Calculated properties

With r2SCAN, we obtain for Li2Sr6SbAsO12 (R-3) (+1.6% biaxial strain in the (11-20) plane) a V/N of 13.9 Å3/atom.
With r2SCAN, we obtain for TiWO5 (Pmm2) a maximum distance from Ti to its first-shell neighbors of 1.802 angstrom.
In experiments on InTlTe2 (I4/mcm), the volume is 32.38 Å³/atom (diffraction). Calculations on TlSe-type InTlTe2 with PET-MAD-S 1.6 (machine-learned potential) yield a V/N of 34.1 Å3/atom.
Calculations on tetragonal Pt6FeMn (P4/mmm) (on the lattice of MnFeNi6) with BLYP yield a magnetic moment of 0.93 μB per atom.
In experiments on GdB6 (Pm-3m), the density is 5.31 g/cm³ (cubic, 298 K) and a = 4.13 Å (CaB6 type (D21)). Calculations on cubic GdB6 (Pm-3m) with PBE yield a calculated density of 5.301 g/cm3, an average distance from each atom to its closest neighbor of 1.836 angstrom, a unit cell dimension a of 4.113 angstrom and a ⟨dNN⟩ (Gd site, 24-fold coordination) of 3.022 angstrom.
Calculations on CuPt-ordered In2PAs with PBEsol yield a unit cell dimension a of 4.231 angstrom, a c-axis lattice parameter of 20.74 angstrom, a calculated density of 5.199 g/cm3 and an average distance from each atom to its closest neighbor of 2.570 angstrom.
Calculations on orthorhombic Sn3HfO8 (Pmmm) (at 3 GPa) with PBEsol yield an electron effective mass m* of 0.20 m_e.
With r2SCAN+rVV10, we obtain for orthorhombic ZnCdS2 (Ima2) (-4.5% biaxial strain in the (100) plane) a harmonic average of the effective mass of holes over crystal directions of 0.445 m_e.